Computed values

Crystal & Space group & System & Method & Remark & Result & measured \\
\hline
BeGeAs$_2$ & No. 156 & (11$\bar{2}$0) slab, 7.6 Å thick film & PBE & doubtful: it includes the strain energy of another functional's geometry & surface energy γ 0.6 J m⁻² & - \\
ordered MoSe$_{0.5}$S$_{1.5}$ & No. 8 & two-dimensional crystal, thickness of 2 layers & PBE+D3(BJ) & - & average nearest-neighbour interatomic distance 2.421 angstrom; thickness between the outermost atoms 9.610 angstrom; mean interlayer d-spacing 6.151 angstrom & - \\
ScAl$_2$B$_5$N$_8$ & No. 8 & - & PBEsol & - & V/N 8 Å³/atom & - \\
rock-salt CaSe & No. 225 & - & PBEsol & - & ε(0) 12 & static permittivity 7.8 \\
CaMnSi & No. 129 & - & RPBE & - & density of states N(E) averaged over approximately E$_F$ ± 0.2 eV 0.692 states/eV per atom; spin polarization near the Fermi level -26.14 %; largest atomic spin magnetic moment 2.166 μ_B & ordered moment 3.27 μB (powder, for Mn, neutron diffraction) \\
monoclinic LaTaO$_4$ & - & neutral interstitial Cu atom, 24-atom cell, chemical potentials of the pure elements & MACE-MPA-0+D3(BJ) (machine-learned potential) & - & formation energy E$_f$ 3.1 eV & - \\
GaAl$_5$N$_6$ & No. 8 & neutral N-site vacancy (site 6 of 6), 36-atom supercell & LDA & - & total magnetization of the cell 0.925 μ_B; largest atomic spin magnetic moment 0.038 μ_B & - \\
NbMnGe & No. 189 & (10$\bar{1}$0) slab, 11.0 Å thick film & LDA & - & calculated band gap 0.0 eV & - \\
Sn$_2$GeSeTe$_2$ & No. 156 & (11$\bar{2}$0) slab, 6.5 Å thick film & PET-OMAD-S (machine-learned potential) & - & surface energy γ 0.5 J m⁻² & - \\
CoCu$_3$ & No. 123 & (110) slab, 7.0 Å thick film & PBEsol & - & density of states N(E) averaged over approximately E$_F$ ± 0.2 eV 0.713 states/eV per atom; spin polarization near the Fermi level -61.53 %; largest atomic spin magnetic moment 1.780 μ_B & - \\
In & Im-3m & (001) surface, 7.4 Å film & r²SCAN & - & surface energy γ 0.4 J m⁻² & In (phase not stated): mean surface energy 0.674 J/m² (high temperature, printed temperature unit doubtful) \\
C54 TiSi$_2$ & No. 70 & (001) slab, 8.6 Å thick film & PBE & - & surface energy γ 1.9 J m⁻² & - \\